Formula; Symmetry; Case; Theory; Remark; Result; experimental value
CuTaO3; R-3c; -; PBEsol+U; doubtful; directional harmonic mean hole mass ⟨1/m_h*⟩⁻¹ 3.958 mₑ; -
tetragonal stannic selenide (SnSe2); No. 122; fixed SnS2 cell; DFT-HSE06; -; theoretical band-gap energy 2.07 eV; unstrained SnSe2 (phase not stated): band gap = 1.0 eV (single crystal, indirect, forbidden transitions, optical absorption)
trigonal TaSiC2; No. 156; P3m1-ordered, unlike-pair fraction 25%; DFT-PBEsol; -; "DOS within ~0.4 eV of E_F 0.311 states/eV per atom; energy relative to the P63mc ordering -82.86 meV atom⁻¹"; -
CsCu4S3; P4/mmm; on the lattice of RbCu4S3; DFT-r2SCAN; -; "nearest-neighbor distance averaged over all atoms 2.447 Å; average of the 20 shortest interatomic distances from the Cs site 3.708 Å"; -
tetragonal scandium lithium zirconium oxide (ScLiZr2O6); No. 121; -; RPBE; doubtful: it includes the strain energy of another functional's geometry; ΔH_f -2.83 eV atom⁻¹; -
trigonal Ga6P5As; No. 156; (0001) biaxial strain, ε = +2%; PBE+D3; -; "strain energy 9.345 meV atom⁻¹; average in-plane stress (tensile positive) 3.450 GPa"; -
hexagonal intermetallic TiRu; No. 187; -; DFT-PBEsol; doubtful; lattice constant c 3.992 Å; -
stannic sulfide (SnS2); -; free-standing 2D crystal; DFT-PBE; -; lowest ω_opt(Γ) (< 0 if imaginary) 186.8 1/cm; -
tetragonal intermetallic CaFeCoBi2; No. 119; -; DFT-PBE; -; "crystal density 8.248 g/cm³; nearest-neighbor distance averaged over all atoms 2.831 Å; cell length a 3.728 Å; lattice constant c 16.59 Å; average of the 4 shortest interatomic distances from the Bi site 2.746 Å"; -
rhombohedral Ga5P4As; No. 160; -; SevenNet-l3i5 (machine-learned potential); -; "stiffness matrix element C44 32.47 GPa; Poisson's ratio (Voigt–Reuss–Hill average) 0.273; estimated Vickers hardness (empirical correlation) 5.575 GPa; polycrystalline longitudinal sound velocity 5.272 km/s; transverse wave speed c_T in a polycrystalline solid 2.945 km/s; Debye temperature Θ_D from the average sound velocity 351.8 K"; -
orthorhombic hafnium vanadium ruthenium arsenide (Hf2VRu3As3); No. 46; -; DFT-PBE; -; theoretical gap between occupied and unoccupied bands at the sampled k-points (may overestimate the band gap, reported as 0 below 0.1 eV) 0.00 eV; -
monoclinic AlB4N4P; No. 8; at a pressure of 2.5 GPa; DFT (LDA); -; theoretical band-gap energy 0.55 eV; -
quartz (silicon(IV) oxide); No. 152; uniaxial [0001] strain of +2%; DFT-PBE; -; average volume per atom 12.7 Å³/atom; unstrained SiO2 (P3221): volume = 12.54 Å³/atom (diffraction)
AuInSTe; R3m; -; PET-OMAD-S (machine-learned potential); without LO-TO splitting; highest-frequency Γ mode without LO–TO splitting 314 1/cm; -
trigonal Sn3Ge4Si5; No. 156; (0001) biaxial strain, ε = -1%; PET-OMAD-S (machine-learned potential); -; average volume per atom 23.8 Å³/atom; -
trigonal In6NP2As3; No. 156; -; DFT-r2SCAN; -; "crystal density 5.416 g/cm³; nearest-neighbor distance averaged over all atoms 2.491 Å; cell length a 4.145 Å; lattice constant c 20.39 Å; average distance from the In site to the atoms in its nearest-neighbour shell 2.539 Å"; -
tetragonal intermetallic MgCu2; No. 139; under uniaxial strain of +3% in the [100] direction, other dimensions fixed; WC; -; "DOS within ~0.2 eV of E_F 0.314 states/eV per atom; ⟨v_F⟩ 10.53 10⁵ m/s; longitudinal stress in uniaxial tension (+) or compression (−) 2.766 GPa"; -
rock-salt LaSe; Fm-3m; -; MS2; without LO-TO splitting; highest-frequency Γ mode without LO–TO splitting 184 1/cm; -
trigonal elemental selenium (Se); No. 152; uniaxial [11-20] strain of -2%; r2SCAN+D3(BJ); doubtful: it relaxed to a cell whose proportions differ from the given one's by over 8%; electron effective mass 0.20 mₑ; -
tetragonal Li3KH8N4; No. 82; -; DFT-PBEsol; -; "crystal density 1.243 g/cm³; nearest-neighbor distance averaged over all atoms 1.336 Å; cell length a 5.008 Å; lattice constant c 13.21 Å; average of the 14 shortest interatomic distances from the K site 2.954 Å"; -
GeSiO4; P63mc; -; DFT-PBEsol; -; "cell length a 5.436 Å; lattice constant c 8.873 Å; crystal density 2.409 g/cm³; nearest-neighbor distance averaged over all atoms 1.628 Å"; -
CuSr2O2I2; -; free-standing 2D crystal, -0.5% in-plane biaxial strain; DFT-PBE; -; "nearest-neighbor distance averaged over all atoms 2.578 Å; thickness between the outermost atoms 6.922 Å; minimum first-shell distance around I 3.367 Å; longest I bond length in the first coordination shell 3.461 Å"; -
BaPO3; P21/c; -1.5% uniaxial strain along [100]; rSCAN; -; directional harmonic mean hole mass ⟨1/m_h*⟩⁻¹ 3.070 mₑ; -
trigonal hafnium vanadium titanium oxide (HfVTiO6); No. 156; at a pressure of 10 GPa; DFT-PBE; -; theoretical band-gap energy 0.00 eV; -
Si5Ge2CSn2; Imm2; at 1.5 GPa; DFT-PBEsol; -; "longest Ge bond length in the first coordination shell 2.419 Å; volumetric strain -1.725 %"; -
trigonal GeSi2C2Sn; No. 156; -; DFT-r2SCAN; -; DOS within ~0.4 eV of E_F 0.226 states/eV per atom; -
orthorhombic lithium manganese copper oxide (Li2MnCu2O4); No. 63; -; PBE+U; -; average volume per atom 10.8 Å³/atom; -
hexagonal moly disilicide; -; -; DFT-HSE06; -; theoretical band-gap energy 0.57 eV; -
periclase (magnesium monoxide); -; -; DFT-PBE; -; "cell length a 4.254 Å; crystal density 3.479 g/cm³; nearest-neighbor distance averaged over all atoms 2.127 Å; minimum first-shell distance around Mg 2.127 Å; longest Mg bond length in the first coordination shell 2.127 Å"; a = 4.213 Å (bulk), density = 3.58 g/cm³ (periclase, 298 K)
Heusler Ga2IrLi; -; +3% biaxial strain parallel to (001), zero out-of-plane strain; DFT-PBEsol; -; "DOS within ~0.2 eV of E_F 0.427 states/eV per atom; ⟨v_F⟩ 7.618 10⁵ m/s; strain energy 20.38 meV atom⁻¹; average in-plane stress (tensile positive) 7.468 GPa"; -
Hf3TiO8; C222; +2% biaxial strain in the (001) plane; MACE-MPA-0+D3(BJ) (machine-learned potential); -; "strain energy 6.516 meV atom⁻¹; average in-plane stress (tensile positive) 3.860 GPa"; -
cubic intermetallic TaMnNiAl; No. 216; -; RPBE; -; average volume per atom 13.7 Å³/atom; -